First-principles data

Crystal & Space group & Method & Cell volume per atom [A^3/atom] & lab value \\
\hline
Pd$_6$In$_2$B & P4/mmm, no. 123 & DFT (r2SCAN) & 15.3 & - \\
Rb$_2$KNbOF$_5$ & I4mm, no. 107 & DFT (r2SCAN) & 18.7 & - \\
K2InSi4O10(OH) & P21/m & DFT (r2SCAN) & 13.6 & volume 13.51 Å³/atom (293 K, diffraction) \\
B$_4$Ca$_3$Mn$_3$O$_{15}$Y & Pm, no. 6 & r2SCAN+U & 11.0 & - \\
W2OF8 & P2/c & r2SCAN+U+rVV10 & 13.6 & - \\
SrMg2Ag4Al & R-3m & DFT (r2SCAN) & 21.5 & - \\
Ta$_3$Cr$_8$In & P3m1, no. 156 & DFT (r2SCAN) & 13.8 & - \\
ZnAl2Te2Se2 & P1 & r2SCAN+rVV10 & 27.1 & - \\